First-principles data

CuNi₂O₃ (#12) was studied in r2SCAN, where its highest magnetic moment on any atom equals 1.57 μB, its μ_0M equals 0.00 T and its energy gain of the FM state over the most stable alternative spin configuration equals -55 meV per magnetic atom. Within r2SCAN, B₂BeO₇Y₂ (#113) is found to have a magnetization M of 0.0 μ_B/atom. Within GW (G₀W₀@r2SCAN), S₃SnTi (#62) (start: r²SCAN) is found to have a calculated energy band gap of 0.9 eV. Within r2SCAN, EuBr3 (Cmcm) is found to have a magnetization M of 1.5 μ_B/atom. Within PBE, samarium orthochromite (#74) is found to have a volume of 11 Å³/atom. In experiments on SmCrO3 (Pm-3m), the volume is 11.50 Å³/atom (diffraction). Within DD-r2SCANH, K2TiP2 (I-42d) is found to have a calculated energy band gap of 1.3 eV. Co₃K₅O₈ (#82) (transition: Curie) was studied in PBE force theorem, where its paramagnetic Curie temperature θ_p (force theorem) equals -560 K. GeNiO₆Te (#146) was studied in r2SCAN, where its enthalpy of formation equals -1.2 eV per atom. Within PBE, CaSrTe₂ (#62) is found to have a theoretical density of 4.48 g cm⁻³, an E_hull (compound itself excluded from the hull) of 33 meV atom⁻¹ and a crystal binding energy relative to isolated atoms of 3.76 eV per atom. P₂S₆Ti (#146) was studied in r2SCAN+rVV10, where its theoretical density equals 2.53 g cm⁻³, its E_hull (compound itself excluded from the hull) equals -31 meV atom⁻¹ and its crystal binding energy relative to isolated atoms equals 4.07 eV per atom. TiCuSb (Cmcm) was studied in r2SCAN, where its theoretical density equals 7.61 g cm⁻³, its E_hull (compound itself excluded from the hull) equals 175 meV atom⁻¹, its crystal binding energy relative to isolated atoms equals 3.91 eV per atom and its density of states at the Fermi level equals 0.34 per eV per atom. Within r2SCAN, Al₂CaSi₂ (#164) is found to have a volume of 21 Å³/atom. Experimentally, it has a volume of 21.11 Å³/atom (diffraction). Within r2SCAN, bixbyite divanadium trioxide is found to have a theoretical density of 4.86 g cm⁻³, an E_hull (compound itself excluded from the hull) of 21 meV atom⁻¹, a crystal binding energy relative to isolated atoms of 6.20 eV per atom and a density of states at the Fermi level of 0.56 per eV per atom. In the lab, V2O3 (R-3c) shows a density of 4.87 g/cm³ (293 K) and a cohesive energy of 6.21 eV per atom (heats of formation). Within HSE06, Cl₂HfN₂Ti (#10) is found to have a calculated E_g^dir of 2.78 eV. ScInO3 (R3c) was studied in HSE06, where its calculated energy band gap equals 4.4 eV. Within r2SCAN+rVV10, HfI₆Li₂ (#162) is found to have a magnetization M of 0.0 μ_B/atom.